Calculated properties

| Compound | Space group | System | Theory | Remark | Result | measured |
|---|---|---|---|---|---|---|
| hexagonal Lu2NaRbO4 | P-6m2, no. 187 | - | HSE06 | - | theoretical band gap 5.22 eV | - |
| orthorhombic Hg4Te3Se | Pmn21, no. 31 | - | r2SCAN+rVV10 | - | elongation of the Wulff shape 1.54; Wulff shape flatness 1.04; percentage of total facet area from the dominant form in the equilibrium morphology 21 %; weighted surface energy of the Wulff shape 0.26 J/m^2; 5 nm particle formation energy -0.098 eV/atom; sphericity (Wulff construction) 0.92 | - |
| post-titanite CaGe2O5(201) surface | - | - | HSE06, as a correction to r2SCAN | - | EA (HSE06) 3.42 eV; HSE06 ionization potential 8.31 eV | - |
| Pd15Se2 | P-4m2 | - | r2SCAN+rVV10 | - | theoretical band gap 0.00 eV | - |
| rhombohedral Zr4N5 | R-3m, no. 166 | compare: structure | BEEF-vdW | - | energy of formation ΔE_f at the BEEF-vdW level -1.459 eV/atom; BEEF-vdW ensemble spread in E_form 0.241 eV/atom; σ(ΔE) relative to the lower-energy polymorph reported in its trial 16 meV per atom; ensemble probability of a negative energy relative to the trial's reported lower-energy structure 0.00 % | - |
| hexagonal W8C7(10-10) surface | P-6m2, no. 187 | - | r2SCAN | - | surface energy σ 3.10 J/m^2 | - |
| monoclinic La6As2Te3Se | C2/m, no. 12 | - | r2SCAN+rVV10 | - | cell volume per atom 31.3 Å^3/atom | - |
| orthorhombic Mg2SiO4 | Cmc21, no. 36 | - | HSE06 | - | theoretical band gap 6.75 eV | Mg2SiO4 (Pnma): optical gap = 8.4 eV (optical absorption and reflectivity) |
| rhombohedral Os4GeSi3(10-11) surface | R3, no. 146 | - | r2SCAN | - | surface energy σ 2.20 J/m^2 | - |
| hexagonal ZrY4N5 | P-6m2, no. 187 | - | a learned potential, on a structure that the potential relaxed and DFT didn't | - | MLIP-relaxed volume (no DFT relaxation) 13.93 Å^3/atom; MLIP formation energy (MLIP-relaxed structure, no DFT relaxation) -1.805 eV/atom; energy relative to competing phases from a machine-learning potential, on a geometry optimized with the potential but not with DFT 136 meV per atom | - |
| tetragonal AlAg2Ti2 | I4/mmm, no. 139 | - | r2SCAN | - | ρ 6.72 g cm⁻³; ΔE vs. competing phases 40 meV per atom; atomization energy per atom 3.91 eV/atom; N(E_F) 0.63 per eV per atom | - |
| tetragonal Al17PdCo21Te2 | I4mm, no. 107 | - | r2SCAN | - | total magnetic moment per atom 0.15 μB per atom | - |
| trigonal Ba3Ga3Ge2NbO14 | P321, no. 150 | - | PBEsol | - | formation energy -2.39 eV/atom | - |
| tetragonal SnAl2MgAs4 | I-4, no. 82 | - | HSE06 | - | theoretical smallest direct band-gap energy E_g,dir 1.47 eV | - |
| orthorhombic Ga2Zr(100) surface | Cmmm, no. 65 | slab: large | r2SCAN | - | E_ad of H using r²SCAN -0.14 eV; E_ad of N using r²SCAN -0.70 eV; hydrogen adsorption energy minus nitrogen adsorption energy with the r2SCAN meta-GGA functional 0.56 eV | - |
| monoclinic W2BiLaO9 | C2/c, no. 15 | substitutional fluorine on the oxygen site (F_O) | the study of a defect in HSE06 (on r2SCAN's structures) | - | E_C − E_D of the dopant (HSE06) 1.44 eV; HSE06 defect acceptor level above the VBM 4.30 eV; HSE06-calculated depth ΔE of the deepest defect level from the closer of E_c and E_v 1.44 eV | - |
| tetragonal Cu3SiSe4 | I-42m, no. 121 | - | r2SCAN+rVV10 | - | total magnetic moment per atom 0.00 μB per atom | - |
| Na3CaCuMo3O12 | Ia-3 | (100) surface | r2SCAN | - | surface energy σ 0.41 J/m^2 | - |
| monoclinic W2BaO6 | C2/m, no. 12 | - | r2SCAN+U | the magnetic order is undecided | total magnetic moment per atom 0.22 μB per atom | - |
| tetragonal AlGa2Mn5(100) surface | I4/mmm, no. 139 | - | r2SCAN | - | electron work function 4.47 eV | - |
| tetragonal Zn2Pt5Mg | I4/mmm, no. 139 | - | r2SCAN | - | shear modulus 69 GPa; E 187 GPa | - |
| B7O2N5F2 | P21/m | - | r2SCAN+rVV10 | - | hole polaron level above the VBM 0.46 eV; STH binding energy 0.01 eV | - |
| tetragonal Bi12CaSr3 | P4/mmm, no. 123 | - | r2SCAN+rVV10 | - | ρ 9.33 g cm⁻³; ΔE vs. competing phases 39 meV per atom; atomization energy per atom 2.90 eV/atom; N(E_F) 0.42 per eV per atom | - |
| monoclinic Ba2Y2C5N10 | C2/m, no. 12 | - | PBEsol | - | theoretical smallest direct band-gap energy E_g,dir 2.16 eV | - |
| rhombohedral Zn5Sr4Na2Si5 | R3m, no. 160 | - | r2SCAN+rVV10 | - | weighted surface energy of the Wulff shape 0.47 J/m^2; percentage of total facet area from the dominant form in the equilibrium morphology 71 %; Wulff shape flatness 4.59; elongation of the Wulff shape 1; sphericity (Wulff construction) 0.63; 5 nm particle formation energy -0.279 eV/atom | - |
| CuAu-ordered GaAlAs2 | P-4m2 | - | HSE06 | - | theoretical band gap 1.85 eV | - |
| monoclinic Hf2ScSrN4(101) surface | C2/m, no. 12 | - | r2SCAN | - | electron work function 1.67 eV | - |
| NiRuPt4 | P3m1 | - | r2SCAN | the magnetic order is undecided | maximum local magnetic moment 1.11 Bohr magnetons; saturation magnetization 0.00 T; unsigned degree of spin polarisation at E_F 0.00 %; energetic preference for ferromagnetism over the lowest-lying alternative ordering -4 meV per magnetic atom | - |
| orthorhombic SnIn2CdN4 | Pmc21, no. 26 | - | r2SCAN+rVV10 | - | formation energy -0.04 eV/atom | - |
| tetragonal Be4Pd3Ni(103) surface | P4/mmm, no. 123 | non-spin-polarized | r2SCAN | - | surface energy σ 2.03 J/m^2 | - |
| tetragonal ZnCu2SiSe4 | I-4, no. 82 | - | r2SCAN | - | total magnetic moment per atom 0.00 μB per atom | - |
| orthorhombic ZnLi2Se2(010) surface | Pmm2, no. 25 | - | r2SCAN+rVV10 | - | surface energy σ 0.51 J/m^2 | - |